First-principles data

We ran PBEsol on manganous sulfide (MnS) (Cmc2$_{1}$, No. 36) and found that its calculated electronic band gap is 1.15 eV. We ran HSE06@PBE on ordered Sn$_{0.125}$Si$_{0.375}$Ge$_{0.5}$ (P$\bar{4}$m2, No. 115) and found that its calculated electronic band gap is 0.81 eV. When Ge$_{2}$O$_{8}$SiSn (C2/m, No. 12) (C2/m order with 33% unlike pairs) is calculated with MS2, the calculated electronic band gap is 2.08 eV. We ran PBE on Ti3N2O3 (Cm) (+1% biaxial strain in the (010) plane, other dimensions held) and found that its calculated electronic band gap is 1.58 eV. When InGaAl4As6 (#21) is calculated with PBEsol, the calculated electronic band gap is 1.14 eV. We ran HSE06@PBE on silicon(IV) oxide (SiO$_{2}$) (P6$_{2}$22, No. 180) (+1% biaxial strain in the (11-20) plane) and found that its calculated electronic band gap is 7.46 eV. Experiment gives unstrained SiO2 (amorphous, fused silica) a band gap of 9.0 eV (298 K). When tetragonal lead(II) titanate (P4mm, No. 99) is calculated with PBEsol, the calculated electronic band gap is 1.65 eV. When CaKNbO$_{6}$W (F$\bar{4}$3m, No. 216) is calculated with r2SCAN, the calculated electronic band gap is 0.00 eV. When ordered Hf$_{0.25}$Ti$_{0.75}$O$_{2}$ (I$\bar{4}$2m, No. 121) is calculated with HSE06, the calculated electronic band gap is 4.01 eV. When rocksalt zinc monoxide (Fm$\bar{3}$m, No. 225) (-0.5% biaxial strain in the (001) plane) is calculated with PBE, the calculated electronic band gap is 0.91 eV. Measurements on unstrained ZnO (phase not stated) find a band gap of 3.37 eV (direct, bulk, approximate). When BaBr$_{2}$Na$_{4}$S$_{2}$ (P4/mmm, No. 123) is calculated with PBE, the calculated electronic band gap is 2.16 eV. When AgAsO$_{2}$ (C2, No. 5) is calculated with HSE06@PBE, the calculated electronic band gap is 3.56 eV. When the lead zirconium titanium oxide Pb$_{3}$ZrTi$_{2}$O$_{9}$ (Cmmm, No. 65) is calculated with LDA+U, the calculated electronic band gap is 2.43 eV. We ran HSE06@PBE on θ-Al2O3 (C2/m) and found that its calculated electronic band gap is 6.71 eV. When Al2O3 (C2/m) is measured, the band gap is 7.4 eV (θ). We ran rev-vdW-DF2 on wurtzite carborundum and found that its calculated electronic band gap is 2.30 eV. In the lab, it shows a band gap of 3.2 eV (2H). We ran B3LYP on the yttrium scandium gallium nitride YScGa$_{4}$N$_{6}$ (Cm, No. 8) (+1.6% biaxial strain in the (100) plane, other dimensions held) and found that its calculated electronic band gap is 4.11 eV. When zirconium(IV) silicate (ZrSiO$_{4}$) (P2$_{1}$/c, No. 14) is calculated with PBE0+D3(BJ), the calculated electronic band gap is 5.04 eV. Experiment gives ZrSiO4 (body-centred tetragonal, I41/amd) a band gap of 6.5 eV (approximate experimental value). We ran PBE on erbium vanadate (ErVO$_{4}$) (I$\bar{4}$m2, No. 119) and found that its calculated electronic band gap is 0.00 eV. When CuPt-ordered Ga2PAs (R3m) is calculated with HSE06@PBE, the calculated electronic band gap is 1.47 eV. Measurements on Ga2PAs (alloy, F-43m) find a band gap of 2.0 eV (300 K). We ran HSE06@PBE on ordered Hf$_{0.5}$Zr$_{0.5}$O$_{2}$ (Pban, No. 50) and found that its calculated electronic band gap is 6.26 eV. When the copper cadmium indium oxide CuCdInO$_{3}$ (P3m1, No. 156) is calculated with WC, the calculated electronic band gap is 0.00 eV. We ran WC on alpha-PbO2-type SnO2 (Pbcn) and found that its calculated electronic band gap is 1.21 eV. Experiment gives SnO2 (Pbcn) a band gap of 3.74 eV (film, optical transmission). When MgCdZn2S4 (P3m1) (+1% biaxial strain in the (0001) plane) is calculated with HSE06, the calculated electronic band gap is 2.65 eV. We ran r2SCAN0 on the scandium indium aluminum oxide Sc$_{2}$InAlO$_{6}$ (P$\bar{6}$m2, No. 187) (on the lattice of Sc2GaAlO6) and found that its calculated electronic band gap is 5.70 eV. When SbI3Cl8 (P-1) (+1% uniaxial strain along [100], other dimensions held) is calculated with optB88-vdW, the calculated electronic band gap is 0.88 eV. When Cd$_{3}$Mg$_{3}$S$_{5}$Se (P3m1, No. 156) (+4.5% shear strain between [1-100] and [11-20]) is calculated with HSE06@PBE, the calculated electronic band gap is 2.44 eV. We ran LDA on boron nitride (BN) (Fmm2, No. 42) (-3% uniaxial strain along [001]) and found that its calculated electronic band gap is 3.47 eV. In the lab, unstrained BN (hexagonal, P63/mmc) shows a band gap of 5.8 eV (direct). We ran PBE on NaLiS2 (P3m1) and found that its calculated electronic band gap is 1.19 eV. We ran GLLB-SC on sodium iodide (NaI) (Fm$\bar{3}$m, No. 225) (+2.4% biaxial strain in the (001) plane, other dimensions held) and found that its calculated electronic band gap is 6.67 eV. In experiments on unstrained NaI (rock salt, Fm-3m), the band gap is 5.9 eV (mostly low-temperature values). When SeSn$_{3}$Te$_{2}$ (I4/mmm, No. 139) (+3.6% shear strain between [001] and [100]) is calculated with PBEsol, the calculated electronic band gap is 0.00 eV. We ran PBE on B$_{4}$Ge (R$\bar{3}$m, No. 166) and found that its calculated electronic band gap is 0.00 eV. We ran HSE06@PBE on ordered MoS$_{1.5}$Se$_{0.5}$ (P3m1, No. 156) and found that its calculated electronic band gap is 1.26 eV. In the lab, MoS1.5Se0.5 (alloy, P63/mmc) shows an optical gap of 1.79 eV (1 layer, photoluminescence).